## BaScCuTe3 (space group P21/m), (110) surface, 7.6 Å film
DFT-PBEsol results
CBM depth below vacuum: 3.2 eV

## BeAg2SnS4(100) slab (space group I-42m), 7.9 Å film
mBEEF results
VBM depth below vacuum: 5.7 eV

## MnCo2Al4 (space group R-3m)
DFT-r2SCAN results
cell parameter a: 4.073 Å
c: 19.34 Å

## Co2Ni3Al5 (space group P4/mmm), neutral Ni vacancy (site 2 of 2), 40-atom cell
DFT-HSE06 results
DOS within ~0.4 eV of EF: 0.267 states/eV per atom

## RhNiZn2(110) slab (space group Fm-3m), 4.1 Å film
DFT-PBEsol results
DOS within ~0.2 eV of EF: 1.176 states/eV per atom

## Zr3Se4Te2 (space group C2/m)
MS1 results
remark: doubtful: it includes the strain energy of another functional's geometry
heat of formation: -1.2 eV per atom

## LaAl2SnSi (space group Cmcm)
mBEEF results
cell volume per atom: 22 Å³/atom

## edgarite (Nb3FeS6) (space group P6322), Cr substituting for Fe, 1 in 4
HISS results
net μ_spin per cell: 6.176 μ_B
largest atomic spin magnetic moment: 3.093 μ_B

## EuCdSn(10-10) slab (space group P63mc), 8.5 Å film
DFT-r2SCAN results
magnetic moment per atom: 2.4 Bohr magnetons per atom

## Ti3TaWC5 (space group R3m), neutral C vacancy (site 2 of 5), 40-atom cell
r²SCAN+SOC results
DOS within ~0.4 eV of EF: 0.285 states/eV per atom

## SrZrO3 (space group C2/c)
HSE12 results
theoretical energy band gap: 6.2 eV

## Cs2HgBr (space group Cmcm), (001) surface, 5.2 Å film
r²SCAN+SOC results
remark: doubtful: the gap is so narrow that the bands may be crossed or inverted
theoretical energy band gap: 0.1 eV

## Cu2Ag3 (space group C2/m)
EAM (force field) results
remark: doubtful: it relaxed to a cell whose proportions differ from the given one's by over 8%
cell volume per atom: 15 Å³/atom

## CaP4 (space group P21/c)
r²SCAN+D3(BJ)-ATM results
cell volume per atom: 23 Å³/atom

## tetragonal YNbO4 (space group I41/a), (001) surface, 13.6 Å film
DFT-HSE06 results
theoretical energy band gap: 5.4 eV
observed: bulk YNbO4 (C2/c): band gap 4.1 eV

## La2PbI2 (space group R-3m), sheet, 2 layers
HSEsol results
CBM depth below vacuum: 4.1 eV

## HfTe(11-20) slab (space group P-6m2), 9.2 Å film
WC+SOC results
work function φ: 3.7 eV

## TiW (space group R3), neutral O_i, 32-atom cell, W-rich
DFT-HSE06 results
remark: doubtful: it includes the strain energy of another functional's geometry
defect formation energy: -2.8 eV

## fluorite-type radium difluoride(110) slab, 4.5 Å film
HSEsol results
CBM depth below vacuum: 0.9 eV

## HfZrTiSiO8 (space group I-4)
DFT-PBEsol results
effective mass of electrons: 2.33 mₑ

## Pt2Ag5(100) slab (space group C2/m), 8.9 Å film
DFT (LDA) results
remark: doubtful
DOS within ~0.2 eV of EF: 0.315 states/eV per atom

## Mo4S2Se3Te3 (space group P1), neutral v_Mo (next to 2 S, 1 Se and 3 Te), 24-atom cell
rVV10 results
remark: doubtful: it relaxed to a cell whose proportions differ from the given one's by over 8%
theoretical electronic gap between occupied and empty levels: 0.000 eV

## CaPtSi (space group P213), (001) surface, 12.6 Å film
HSEsol results
theoretical energy band gap: 0.0 eV

## copper(I) tetrathiophosphate (space group P-43m)
DFT-PBEsol results
cell volume per atom: 17 Å³/atom
observed: Cu3PS4 (Pmn21): volume 17.52 Å³/atom (diffraction)